DFT results

Ge2VSbTe5 (space group P3m1), +1% uniaxial strain along [11-20], other dimensions held
functional: DFT-LDA
density of states within about 0.2 eV of the Fermi energy: 0.450 states/eV per atom
near-E$_{F}$ spin polarization: 91.13 %
highest spin magnetic moment among all atomic sites: 2.616 Bohr magnetons

In-Ni-Sn compound In$_{2}$NiSn (space group P3m1)
functional: WC
density of states within about 0.2 eV of the Fermi energy: 0.534 states/eV per atom

B1 silver(I) chloride, +2% biaxial strain in the (001) plane
functional: GW (G0W0 from LDA)
computed band gap E$_{g}$: 2.27 eV
expt.: unstrained AgCl (Fm-3m): band gap 3.25 eV

ordered Mg$_{0.2}$Hg$_{0.8}$Se$_{0.4}$Te$_{0.6}$ (space group I$\bar{4}$m2)
functional: PET-MAD-S 1.6 (machine-learned potential)
remark: without LO-TO splitting
highest phonon wavenumber at q = 0 (without LO–TO splitting): 268 cm⁻¹

indium aluminum nitride In$_{2}$AlN$_{3}$ (space group P$\bar{3}$m1), at 8 GPa
functional: DFT (PBE)
effective mass of electrons: 0.15 m_0

BaGaGeH (space group P3m1), +4.5% biaxial strain in the (11-20) plane, other dimensions held
functional: PET-OMat-S (machine-learned potential)
wavenumber of the lowest-lying optical phonon at the Brillouin zone centre (negative if imaginary): 78.93 cm⁻¹

scandium yttrium aluminum nitride Sc$_{4}$YAlN$_{6}$ (space group C2)
functional: HSE03
computed minimum direct band gap: 1.995 eV

ordered Ge$_{1.5}$Si$_{1.5}$N$_{4}$ (space group Pm), -0.5% uniaxial strain along [001]
functional: r2SCAN meta-GGA
computed minimum direct band gap: 3.816 eV